Simulation summary

Ta2Re2S5Te3 (Cm); PBE+D3(BJ); DOS near EF (about ±0.4 eV): 0.220 states/eV per atom
SrCaPt3O8 (R3m); DFT-PBEsol; calculated Eg: 0.79 eV
VTaSe4 (P-6m2), spins alternating (10-10) planes; DFT-PBE (remark: doubtful); DOS near EF (about ±0.4 eV): 0.690 states/eV per atom
brookite titania (Pbca); Buckingham (force field); average volume per atom: 10.6 Å³ per atom; vs expt.: volume 10.72 Å³/atom (diffraction)
α-PbO2-type SnO2 (Pbcn), +2% biaxial strain in the (010) plane, other dimensions held; DFT-PBEsol; energy relative to the unstrained structure: 11.47 meV per atom; ⟨σ∥⟩ (tension positive): 7.821 GPa
SbS (P63/mmc); DFT-r2SCAN; D_calc: 5.655 g/cc; mean distance to the closest neighbouring atom: 2.888 Å; unit-cell parameter a: 3.614 Å; lattice constant c: 7.987 Å; average distance from the Sb site to its 6 nearest neighbors: 2.888 Å
CdMg4O5 (I-4m2), +0.8% biaxial strain in the (001) plane; PET-OMat-S (machine-learned potential); average volume per atom: 13.2 Å³ per atom
W2Sn2S5Te3 (P3m1), +1% biaxial strain in the (0001) plane, other dimensions held; DFT (LDA); calculated Eg: 0.00 eV